Calculated properties

PBEsol run on ordered Sn0.25Si0.75C [P3m1, trigonal], +1% biaxial strain in the (0001) plane finished: unit-cell parameter a = 3.231 Å, unit-cell parameter c = 10.51 Å, ρ_calc = 4.388 g/cm^3, mean nearest-neighbour distance = 1.911 Å, shortest Sn–neighbor distance in the first coordination shell = 2.067 Å, longest center-to-vertex distance in the Sn coordination polyhedron = 2.196 Å
PBE+D3(BJ) run on TiW2MoS8 [P3m1], -1.5% uniaxial strain along [11-20] finished: unit-cell parameter a = 3.180 Å, unit-cell parameter c = 24.03 Å, ρ_calc = 6.119 g/cm^3, mean nearest-neighbour distance = 2.399 Å, shortest W–neighbor distance in the first coordination shell = 2.404 Å, longest center-to-vertex distance in the W coordination polyhedron = 2.418 Å
PBEsol run on Al1 Ga2 N3 [P3m1, trigonal], +2.4% uniaxial strain along [0001] finished: unit-cell parameter a = 3.140 Å, unit-cell parameter c = 7.904 Å, ρ_calc = 5.129 g/cm^3, mean nearest-neighbour distance = 1.930 Å, shortest Ga–neighbor distance in the first coordination shell = 1.943 Å, longest center-to-vertex distance in the Ga coordination polyhedron = 1.987 Å
LDA run on B1 Li1 Se2 [P3m1, trigonal], +1.5% biaxial strain in the (0001) plane finished: unit-cell parameter a = 3.558 Å, unit-cell parameter c = 6.423 Å, ρ_calc = 4.143 g/cm^3, mean nearest-neighbour distance = 2.089 Å, shortest Se–neighbor distance in the first coordination shell = 1.895 Å, longest center-to-vertex distance in the Se coordination polyhedron = 2.238 Å
r2SCAN run on Ti5C2N3 [C2/m], +0.5% biaxial strain in the (001) plane finished: unit-cell parameter a = 9.615 Å, lattice parameter b = 4.289 Å, unit-cell parameter c = 6.769 Å, ρ_calc = 5.152 g/cm^3, mean nearest-neighbour distance = 2.118 Å, shortest C–neighbor distance in the first coordination shell = 2.103 Å
PBE run on As1 Br1 Mg2 [R3m, rhombohedral], at 6 GPa finished: unit-cell parameter a = 4.285 Å, unit-cell parameter c = 18.74 Å, ρ_calc = 3.401 g/cm^3, mean nearest-neighbour distance = 2.502 Å, shortest Mg–neighbor distance in the first coordination shell = 2.434 Å, longest center-to-vertex distance in the Mg coordination polyhedron = 2.474 Å
PBE run on Co1 Lu1 Sn1 [Pnma, orthorhombic] finished: unit-cell parameter a = 6.799 Å, lattice parameter b = 4.379 Å, unit-cell parameter c = 7.730 Å
r2SCAN run on TaNbWC3 [P3m1], -0.75% uniaxial strain along [0001] finished: unit-cell parameter a = 3.146 Å, unit-cell parameter c = 7.621 Å, ρ_calc = 12.55 g/cm^3, mean nearest-neighbour distance = 2.205 Å, shortest W–neighbor distance in the first coordination shell = 2.182 Å, longest center-to-vertex distance in the W coordination polyhedron = 2.202 Å
PBE run on ordered Ga0.5Al0.5P [P3m1, trigonal], -0.75% uniaxial strain along [11-20] finished: unit-cell parameter a = 3.883 Å, unit-cell parameter c = 12.79 Å, ρ_calc = 3.171 g/cm^3, mean nearest-neighbour distance = 2.375 Å, shortest Al–neighbor distance in the first coordination shell = 2.373 Å, longest center-to-vertex distance in the Al coordination polyhedron = 2.390 Å
PBEsol run on ZnTe [P63mc], +2% biaxial strain in the (0001) plane finished: unit-cell parameter a = 4.377 Å, unit-cell parameter c = 20.83 Å, ρ_calc = 5.563 g/cm^3, mean nearest-neighbour distance = 2.635 Å, shortest Zn–neighbor distance in the first coordination shell = 2.630 Å, longest center-to-vertex distance in the Zn coordination polyhedron = 2.663 Å [observed: unstrained ZnTe (sphalerite type, F-43m): density = 5.641 g/cm³ (298 K, X-ray diffraction)]
rev-vdW-DF2 run on C2 Ge1 Si2 [R3m, rhombohedral], at 0.5 GPa finished: unit-cell parameter a = 2.891 Å, unit-cell parameter c = 52.42 Å, ρ_calc = 4.012 g/cm^3, mean nearest-neighbour distance = 1.958 Å, shortest Si–neighbor distance in the first coordination shell = 1.833 Å, longest center-to-vertex distance in the Si coordination polyhedron = 2.891 Å
PBEsol run on Ag2 H6 Li1 [P321, trigonal] finished: unit-cell parameter a = 4.623 Å, unit-cell parameter c = 4.320 Å, ρ_calc = 4.749 g/cm^3, mean nearest-neighbour distance = 1.823 Å, shortest H–neighbor distance in the first coordination shell = 1.802 Å, longest center-to-vertex distance in the H coordination polyhedron = 1.971 Å
PBEsol run on Hf2VN3 [Immm], no spin finished: unit-cell parameter a = 3.112 Å, lattice parameter b = 4.391 Å, unit-cell parameter c = 9.281 Å, ρ_calc = 11.78 g/cm^3, mean nearest-neighbour distance = 2.174 Å
PBEsol run on Mg2 Pd1 Zn1 [P4/mmm, tetragonal] finished: unit-cell parameter a = 3.209 Å, unit-cell parameter c = 6.335 Å, ρ_calc = 5.611 g/cm^3, mean nearest-neighbour distance = 2.744 Å, shortest Zn–neighbor distance in the first coordination shell = 2.817 Å, longest center-to-vertex distance in the Zn coordination polyhedron = 3.209 Å
PBEsol run on orthorhombic perovskite calcium titanate, +1% uniaxial strain along [001] finished: unit-cell parameter a = 5.413 Å, lattice parameter b = 7.568 Å, unit-cell parameter c = 5.384 Å, ρ_calc = 4.094 g/cm^3, mean nearest-neighbour distance = 2.026 Å, shortest Ca–neighbor distance in the first coordination shell = 2.330 Å [observed: CaTiO3 (perovskite, Pnma): a = 3.8 Å (pseudocubic cell, true symmetry lower, on the paper's own axes); unstrained CaTiO3 (orthorhombic perovskite, Pnma): density = 4.03 g/cm³ (from X-ray cell)]
PBEsol run on MoReS4, sheet, -0.5% uniaxial strain along a shortest lattice vector finished: unit-cell parameter a = 3.069 Å, lattice parameter b = 5.466 Å, mean nearest-neighbour distance = 2.377 Å, vertical distance between the top and bottom atoms = 3.300 Å, shortest Re–neighbor distance in the first coordination shell = 2.362 Å, longest center-to-vertex distance in the Re coordination polyhedron = 2.392 Å
r2SCAN run on N4 Nb1 Ti2 V1 [C2/m, monoclinic], -0.8% biaxial strain in the (100) plane finished: unit-cell parameter a = 10.09 Å, lattice parameter b = 2.982 Å, unit-cell parameter c = 5.166 Å, ρ_calc = 6.412 g/cm^3, mean nearest-neighbour distance = 2.068 Å, shortest Nb–neighbor distance in the first coordination shell = 2.140 Å
r2SCAN run on MgPbF6 [P4/mmm], at 6 GPa finished: unit-cell parameter a = 4.078 Å, unit-cell parameter c = 7.874 Å, ρ_calc = 4.381 g/cm^3, mean nearest-neighbour distance = 1.998 Å, shortest Pb–neighbor distance in the first coordination shell = 1.992 Å, longest center-to-vertex distance in the Pb coordination polyhedron = 2.039 Å
PBE+U run on Ag4 O6 Os1 V1 [C2, monoclinic] finished: unit-cell parameter a = 5.537 Å, lattice parameter b = 9.517 Å, unit-cell parameter c = 6.685 Å, angle between the a and c axes of the conventional cell = 105.9 deg
PBEsol run on ordered Sc0.6Al0.4N [R-3m, rhombohedral], +2.4% biaxial strain in the (0001) plane finished: unit-cell parameter a = 3.132 Å, unit-cell parameter c = 36.76 Å, ρ_calc = 4.131 g/cm^3, mean nearest-neighbour distance = 2.166 Å, shortest Sc–neighbor distance in the first coordination shell = 2.220 Å, longest center-to-vertex distance in the Sc coordination polyhedron = 2.226 Å
r2SCAN run on RbCu4S3 [P4/mmm] finished: unit-cell parameter a = 3.895 Å, unit-cell parameter c = 9.465 Å, ρ_calc = 5.039 g/cm^3, mean nearest-neighbour distance = 2.456 Å [observed: a = 3.92, c = 9.41 Å, density = 4.975 g/cm³ (tetragonal, X-ray density)]
PBE+U run on Co1 Eu1 Fe12 [Fm-3c, cubic] finished: unit-cell parameter a = 11.54 Å
r²SCAN+D3(BJ) run on ordered InSe0.75S0.25 [P3m1, trigonal] finished: unit-cell parameter a = 3.984 Å, unit-cell parameter c = 16.79 Å, ρ_calc = 5.238 g/cm^3, mean nearest-neighbour distance = 2.614 Å
PBEsol run on 14H-silicon carbide, -0.8% biaxial strain in the (0001) plane finished: unit-cell parameter a = 3.060 Å, unit-cell parameter c = 35.37 Å, ρ_calc = 3.250 g/cm^3, mean nearest-neighbour distance = 1.878 Å, shortest Si–neighbor distance in the first coordination shell = 1.877 Å, longest center-to-vertex distance in the Si coordination polyhedron = 1.895 Å [observed: unstrained SiC (2H wurtzite, P63mc): density = 3.2 g/cm³ (single crystal, X-ray density, X-ray diffraction); unstrained SiC (P3m1): a = 3.08, c = 35.277 Å (diffraction)]
r2SCAN run on double perovskite cesium sodium yttrium chloride, at 0.5 GPa finished: unit-cell parameter a = 10.65 Å, ρ_calc = 3.246 g/cm^3, mean nearest-neighbour distance = 2.857 Å, shortest Y–neighbor distance in the first coordination shell = 2.618 Å, longest center-to-vertex distance in the Y coordination polyhedron = 2.618 Å, relative change in volume ΔV/V_0 = -2.080 % [observed: Cs2NaYCl6 (elpasolite (cubic K2NaAlF6 type), Fm-3m) at ambient pressure: a = 10.732 Å (powder X-ray diffraction)]
PBEsol run on Na4Mn4PAs3 [Pmm2] finished: unit-cell parameter a = 3.768 Å, lattice parameter b = 7.548 Å, unit-cell parameter c = 7.245 Å, ρ_calc = 4.572 g/cm^3, mean nearest-neighbour distance = 2.518 Å
PBEsol run on wurtzite beryllium oxide [P6_3mc, hexagonal] finished: unit-cell parameter a = 2.696 Å, unit-cell parameter c = 4.378 Å, ρ_calc = 3.014 g/cm^3, mean nearest-neighbour distance = 1.646 Å [observed: a = 2.69, c = 4.34 Å (bromellite, wurtzite type), density = 3.01 g/cm³ (α)]
PBE run on Ge6 Nd1 Ni6 [Cmcm, orthorhombic] finished: unit-cell parameter a = 7.980 Å, lattice parameter b = 17.98 Å, unit-cell parameter c = 5.172 Å
r2SCAN run on MgZn4O5 [C2/m], +1.5% uniaxial strain along [001] finished: unit-cell parameter a = 9.985 Å, lattice parameter b = 3.001 Å, unit-cell parameter c = 7.480 Å, ρ_calc = 6.259 g/cm^3, mean nearest-neighbour distance = 2.121 Å, shortest O–neighbor distance in the first coordination shell = 2.110 Å
PBEsol run on Al1 Cu1 [Pm-3m, cubic], started as CsCl type finished: unit-cell parameter a = 2.958 Å, ρ_calc = 5.809 g/cm^3, mean nearest-neighbour distance = 2.562 Å, shortest interatomic distance involving Cu = 2.562 Å [observed: Al1 Cu1 (body-centered orthorhombic): density = 5.13 g/cm³]
PBEsol run on boron subphosphide [R-3m, rhombohedral] finished: unit-cell parameter a = 5.971 Å, unit-cell parameter c = 11.79 Å, ρ_calc = 2.623 g/cm^3, mean nearest-neighbour distance = 1.762 Å, shortest P–neighbor distance in the first coordination shell = 1.909 Å, longest center-to-vertex distance in the P coordination polyhedron = 1.909 Å [observed: a = 5.984, c = 11.85 Å (boron carbide type, 300 K, X-ray diffraction), density = 2.597 g/cm³ (boron carbide type, 300 K, X-ray)]
PBEsol run on O6 Pb2 Sn1 Ti1 [P4/mmm, tetragonal], at 9 GPa finished: unit-cell parameter a = 3.948 Å, unit-cell parameter c = 7.850 Å, ρ_calc = 9.190 g/cm^3, mean nearest-neighbour distance = 2.101 Å